DFT (PBE) predicts that Mo4Cr2CN (space group P-3m1) (remark: doubtful) has a volume of 13 Å³ per atom.
r2SCAN+rVV10 gives InGaZnO₄ (space group R3m) ((0001) biaxial strain, ε = -1.6%) a volume of 11 Å³ per atom.
PBE+D3(BJ) gives Al₃B₅Sb₈ (space group Pm) a volume of 21 Å³ per atom.
DFT (PBEsol) predicts that HfNb₂TiC₄ (space group C2/m) ((001) biaxial strain, ε = +1.2%) has a volume of 11 Å³ per atom.
DFT (r2SCAN) predicts that HfMoN₂ (space group P4/mmm) has a volume of 11 Å³ per atom.
DFT (PBE) gives BaSrTi₂O₆ (space group P4/mmm) a volume of 13 Å³ per atom.
DFT-LDA predicts that TaW4 (space group C2/m) has a volume of 16 Å³ per atom.
DFT (PBE) gives Pb₃SnTi₂O₉ (space group P4/mmm) a volume of 13 Å³ per atom.
CHGNet 0.3.0 (machine-learned potential) gives Li2TiO3 (space group C2/c) (-2.4% biaxial strain in the (001) plane) a volume of 9 Å³ per atom.
DFT (r2SCAN) predicts that ordered Sn₀.₅Ge₀.₅O₂ (space group Pnc2) has a volume of 11 Å³ per atom.
rev-vdW-DF2 predicts that NbVWS₈ (space group Cm) has a volume of 27 Å³ per atom.
Experiment gives HfO2 (Fm-3m) at ambient pressure a volume of 11.15 Å³/atom (diffraction). SevenNet-0 (machine-learned potential) gives cubic HfO₂ (space group Fm3̄m) (pressure: 8 GPa) a volume of 11 Å³ per atom.
rigid-ion Morse (force field) gives ordered Ge₀.₂₅Si₀.₇₅O₂ (space group P4̄) ((001) biaxial strain, ε = +0.5%) (remark: doubtful) a volume of 18 Å³ per atom.
DFT (PBEsol) gives ordered Hg₀.₅Zn₀.₅Te (space group P3m1) a volume of 31 Å³ per atom.
MACE-MPA-0 (machine-learned potential) predicts that Ga₂AsBi (space group R3m) has a volume of 29 Å³ per atom.
PET-MAD-S 1.6 (machine-learned potential) predicts that ordered In₀.₄Al₀.₆As (space group C2) ((001) biaxial strain, ε = -0.5%) has a volume of 25 Å³ per atom.
DFT (PBEsol) predicts that NbW₂Mo₃C₆ (space group P3m1) has a volume of 10 Å³ per atom.
DFT (PBEsol) predicts that HfZr2TaSi4 (space group Pmmm) (at 1.5 GPa) has a volume of 17 Å³ per atom.
DFT (PBE) predicts that CsLiPb₂Cl₆ (space group P4/mmm) (pressure: 3 GPa) has a volume of 33 Å³ per atom.
MACE-MPA-0 (machine-learned potential) gives SnSiGe2O8 (space group P-1) a volume of 10 Å³ per atom.
PET-OMat-S (machine-learned potential) predicts that HfW₂Mo₃N₆ (space group P3̄m1) (pressure: 2 GPa) has a volume of 10 Å³ per atom.
DFT (PBE) gives Sc4InB2N7 (space group Cm) (+1% biaxial strain in the (001) plane) a volume of 12 Å³ per atom.
DFT-LDA predicts that CaZn₂ (space group Imma) (pressure: 3 GPa) has a volume of 18 Å³ per atom.
DFT (PBEsol) gives Ta₃Re₇ (space group P3m1) a volume of 16 Å³ per atom.